Calculated properties

According to TM, rock-salt InTe has a cell volume per atom of 29 Å³ per atom. As measured, it has a volume of 29.22 Å³/atom (diffraction).
At the TPSS level, TiTaNb2 [F-43m] (using the TiTaW2 cell parameters) shows a DOS near EF (about ±0.2 eV) of 1.635 states/eV per atom and a ⟨vF⟩ of 4.456 10⁵ m/s.
At the DFT-r2SCAN level, AsP3 [R3] shows a lowest zone-centre optic mode frequency (negative when imaginary) of 190.7 1/cm, a mean phonon thermal conductivity κph at a temperature of 300 K of 23.36 W/(m·K), a κL (⊥ c, 300 K) of 23.80 W/(m·K), a c-axis phonon thermal conductivity κph at T = 300 K of 22.48 W/(m·K) and an isotopically pure lattice thermal conductivity κ_pure at 300 K, averaged over x, y and z of 23.36 W/(m·K).
According to DFT-r2SCAN, BaAl2S4 [Ama2] (remark: doubtful) has a harmonic mean of the directional hole effective masses of 1.241 m₀.
At the MGGAC level, Ba3MoSe6 [C2/m] shows a DOS near EF (about ±0.2 eV) of 0.294 states/eV per atom.
At the DFT-r2SCAN level, Sc2LiGa3 [P3m1] shows a DOS near EF (about ±0.2 eV) of 0.236 states/eV per atom.
At the PET-OMat-S (machine-learned potential) level, NbMoGe2 [P3m1] shows an incompressibility of 168 GPa.
At the DFT-PBEsol level, CdGa2O4 [P-42m] (+2.4% biaxial strain parallel to (001)) shows a cell volume per atom of 14 Å³ per atom.
At the DFT-HSE06 level, Y2O2S [C2/c] shows a computed band-gap energy of 4.4 eV. When Y2O2S (P-3m1) is measured, the band gap is 4.8 eV.
At the r2SCAN+D3(BJ) level, HfGe2N4 [I-42d] shows a formation energy from the elements of -0.7 eV atom⁻¹.
According to PBEsol+SOC, Fe5SiAs [P4/mmm] (-1% biaxial strain in the (001) plane) has a magnetic moment of 1.3 μ_B/atom.
At the rVV10 level, Ar [Pm-3n] shows a lowest zone-centre optic mode frequency (negative when imaginary) of 17.59 1/cm.